At the DFT (PBEsol) level, K<sub>3</sub>Li<sub>3</sub>PAs (space group R3m, no. 160) shows a lowest optical-branch frequency at the BZ center (negative for an imaginary mode) of 62.29 cm⁻¹. As measured, Si3N4 (P63/m) has a volume of 10.40 Å³/atom (295 K, diffraction). According to MS2, willemite-II trisilicon tetranitride (space group I-43d, no. 220) has a volume per atom of 9.5 Å³/atom. At the HSE06@PBE level, GeSiO<sub>4</sub> (space group Cmmm, no. 65) (+0.8% [100] uniaxial strain) shows a calculated minimum direct band gap of 4.997 eV. According to DFT (PBE), TiMnSn<sub>4</sub> (space group P6<sub>2</sub>22, no. 180) has a volume per atom of 21.6 Å³/atom. At the DFT (PBE) level, IrCo3Si4 (space group R3) (+2% uniaxial strain along [0001], other dimensions held) shows a lowest optical-branch frequency at the BZ center (negative for an imaginary mode) of 120.0 cm⁻¹. At the DFT-LDA level, TiBi<sub>2</sub>S<sub>6</sub> (space group Fdd2, no. 43) (-0.75% isotropic strain within the (001) plane) shows a volume per atom of 27.7 Å³/atom. According to DFT (PBEsol), ScInO<sub>3</sub> (space group R3c, no. 161) ((10-10) biaxial strain, ε<sub>∥</sub> = +1.5%, ε<sub>⊥</sub> = 0) has a calculated band-gap energy of 2.64 eV. At the DFT (PBE) level, Hg4Sn2S5Te (space group P3m1) (at 1 GPa) shows a DOS near E<sub>F</sub> (about ±0.4 eV) of 0.258 states/eV per atom. According to WC, Cs<sub>2</sub>PbCdCl<sub>6</sub> (space group P4/mmm, no. 123) (+1% isotropic strain within the (001) plane) has a hole eff. mass (directional harmonic avg.) of 0.257 mₑ. In the lab, Te (P3121) shows a volume of 34.00 Å³/atom (diffraction). According to PBE+D3(BJ), tellurium-I has a volume per atom of 32.1 Å³/atom. According to DFT (PBEsol), spinel cadmium aluminum oxide (+0.8% [001] uniaxial strain) (remark: doubtful) has a hole eff. mass (directional harmonic avg.) of 1.009 mₑ. According to DFT (PBE), Ba<sub>2</sub>AlTaSe<sub>6</sub> (space group P4/mmm, no. 123) (under 1 GPa) has a DOS near E<sub>F</sub> (about ±0.2 eV) of 0.217 states/eV per atom. At the SevenNet-l3i5 (machine-learned potential) level, YScIn<sub>2</sub>N<sub>4</sub> (space group P-1, no. 2) shows a ΔH<sub>f</sub> of -0.77 eV per atom. According to DFT-LDA, IrRh<sub>2</sub>Al<sub>3</sub> (space group C2/m, no. 12) (-2.4% isotropic strain within the (001) plane) has a calculated band-gap energy of 0.00 eV. According to DFT (PBE), a sheet of AsSbSe2Te has an average in-plane Young's modulus Y<sub>2D</sub> of 57.79 N/m. According to DFT (PBE), Ga<sub>2</sub>PAs (space group Ima2, no. 46) has a volume per atom of 22.4 Å³/atom.